{"compound": "AuSn2Te3", "space_group": "Immm", "method": "r2SCAN meta-GGA", "heat of formation [eV per atom]": -0.1}
{"compound": "Au12In3Sn", "space_group": "P4/mmm", "method": "r2SCAN meta-GGA", "DOS within ~0.4 eV of EF [states/eV per atom]": 0.320}
{"compound": "platinum dinitride", "space_group": "Pa-3", "system": "-1.5% (111) biaxial strain, out-of-plane dimension fixed", "method": "r2SCAN meta-GGA", "computed band gap [eV]": 1.8}
{"compound": "C3H6MoN2O6", "space_group": "P21/m", "method": "r2SCAN meta-GGA", "hole effective mass (harmonic mean over directions) [mₑ]": 6.834}
{"compound": "CuAu-type copper gallium ditelluride", "method": "mBJ", "median optical transition energy [eV]": 3.931}
{"compound": "MnFe5Ni2", "space_group": "Pmmm", "method": "MACE-MPA-0 (machine-learned potential)", "average volume per atom [Å3/atom]": 12}
{"compound": "YRh4Si6", "space_group": "I-42m", "method": "PET-OMat-S (machine-learned potential)", "lowest ω_opt(Γ) (< 0 if imaginary) [cm^-1]": 66.71}
{"compound": "SrTeF6", "space_group": "C2/m", "method": "GGA-PBEsol", "average volume per atom [Å3/atom]": 23}
{"compound": "NiAuCuIn", "space_group": "F-43m", "method": "r2SCAN meta-GGA", "DOS within ~0.4 eV of EF [states/eV per atom]": 0.417}
{"compound": "MnCoNi2", "space_group": "C2/m", "method": "GGA-PBEsol", "lattice constant a [Å]": 8.267, "cell parameter along the b axis [Å]": 2.511, "lattice parameter c [Å]": 4.222, "crystallographic density Dx [g/cm³]": 8.919, "mean distance to the closest neighbouring atom [Å]": 2.440, "conventional unit-cell parameter β [degrees]": 100.8}
{"compound": "Cs4Ca2Cl4IBr3", "space_group": "Amm2", "system": "uniaxially strained by +0.5% along [010]", "method": "PET-MAD-S 1.6 (machine-learned potential)", "average volume per atom [Å3/atom]": 39}
{"compound": "Al6Te2Se3S", "space_group": "P3m1", "system": "+1% biaxial strain parallel to (0001)", "method": "rev-vdW-DF2", "effective mass of electrons [mₑ]": 0.40}
{"compound": "VRuCoPd", "space_group": "Pmmm", "method": "r2SCAN meta-GGA", "crystallographic density Dx [g/cm³]": 10.35, "mean distance to the closest neighbouring atom [Å]": 2.566, "lattice constant a [Å]": 3.614, "cell parameter along the b axis [Å]": 3.644, "lattice parameter c [Å]": 3.865, "⟨dNN⟩ (Pd site, 12-fold coordination) [Å]": 2.623}
{"compound": "Ga4AlAsP4", "space_group": "Imm2", "system": "+6.75% shear strain between [100] and [010]", "method": "r2SCAN meta-GGA", "hole effective mass (harmonic mean over directions) [mₑ]": 0.235, "strain energy [meV atom⁻¹]": 11.38, "shear component of the stress tensor [GPa]": 2.598}
{"compound": "PbMg2SeTe2", "space_group": "Cm", "method": "OFR2", "hole effective mass (harmonic mean over directions) [mₑ]": 0.696}
{"compound": "Hf2MnCo3", "space_group": "R-3m", "method": "WC", "DOS within ~0.2 eV of EF [states/eV per atom]": 1.129, "spin polarization around the Fermi energy [%]": 8.04, "largest local magnetic moment (spin contribution) [Bohr magnetons]": 1.796}
{"compound": "Rb2TeO2F4", "space_group": "I4/m", "system": "uniaxially strained by -2.25% along [100]", "method": "DFT-LDA", "longitudinal stress in uniaxial tension (+) or compression (−) [GPa]": -0.556}
{"compound": "Al7PSb6", "space_group": "I-4m2", "method": "GGA-PBEsol", "computed band gap [eV]": 0.8}
{"compound": "FePt6Ni", "space_group": "P4/mmm", "method": "DFT-LDA", "computed band gap [eV]": 0.0}
{"compound": "In4Al3P6As", "space_group": "R3m", "method": "PET-OMat-S (machine-learned potential)", "remark": "without LO-TO splitting", "top zone-centre optical mode [cm^-1]": 433}
{"compound": "C22H14N2", "space_group": "P21/c", "system": "at 1 GPa", "method": "SCC-DFTB+LJ (tight binding)", "computed band gap [eV]": 2.5}
{"compound": "Y2CF2", "space_group": "P-3m1", "method": "HSE06 hybrid DFT", "computed minimum vertical band gap [eV]": 2.145}
{"compound": "Ag2SnP2", "space_group": "P-3m1", "method": "HSE06 hybrid DFT", "computed band gap [eV]": 0.0}
{"compound": "C20H12N4S4", "space_group": "C2/c", "system": "at 2 GPa", "method": "r²SCAN+D3(BJ)", "average volume per atom [Å3/atom]": 10, "experiment": "C20H12N4S4 (C2/c) at ambient pressure: volume 11.37 Å³/atom (293 K, diffraction)"}
{"compound": "V2PdAu", "space_group": "P4/mmm", "method": "GGA-PBEsol", "c13 [GPa]": 159.1, "c33 [GPa]": 322.0, "c44 [GPa]": 130.4, "isotropic Poisson ratio (VRH)": 0.300, "vL (polycrystal) [km s⁻¹]": 5.408, "transverse acoustic velocity vT in polycrystalline form [km s⁻¹]": 2.891}
{"compound": "MgSe2", "space_group": "R-3m", "method": "HSE06 hybrid DFT", "computed band gap [eV]": 0.7}
{"compound": "Ag2CdGeS2Se2", "space_group": "Fmm2", "method": "evGW0@r²SCAN", "computed minimum vertical band gap [eV]": 1.094}
{"compound": "Co2NiCu3", "space_group": "P3m1", "method": "DFT-LDA", "DOS within ~0.2 eV of EF [states/eV per atom]": 0.975, "spin polarization around the Fermi energy [%]": -62.62, "largest local magnetic moment (spin contribution) [Bohr magnetons]": 1.556}
{"compound": "PbMg2Se2Te", "space_group": "Immm", "system": "+0.75% uniaxial strain along [001]", "method": "HSE06 hybrid DFT", "computed minimum vertical band gap [eV]": 1.807, "hole effective mass (harmonic mean over directions) [mₑ]": 0.147, "strain energy [meV atom⁻¹]": 0.385, "longitudinal stress in uniaxial tension (+) or compression (−) [GPa]": 0.647}
{"compound": "In2BiSe", "space_group": "P4/mmm", "method": "PET-OMat-S (machine-learned potential)", "average volume per atom [Å3/atom]": 29}
{"compound": "Ir5Pd", "space_group": "P4/mmm", "system": "cell parameters taken from Pt5Pd", "method": "GGA-PBEsol", "c33 [GPa]": 400.3, "c44 [GPa]": 166.3, "isotropic Poisson ratio (VRH)": 0.247, "vL (polycrystal) [km s⁻¹]": 4.815, "transverse acoustic velocity vT in polycrystalline form [km s⁻¹]": 2.791, "ΘD (elastic) [K]": 374.5}
{"compound": "Cs2TlInCl6", "space_group": "P4/mmm", "method": "r2SCAN meta-GGA", "DOS within ~0.2 eV of EF [states/eV per atom]": 0.140}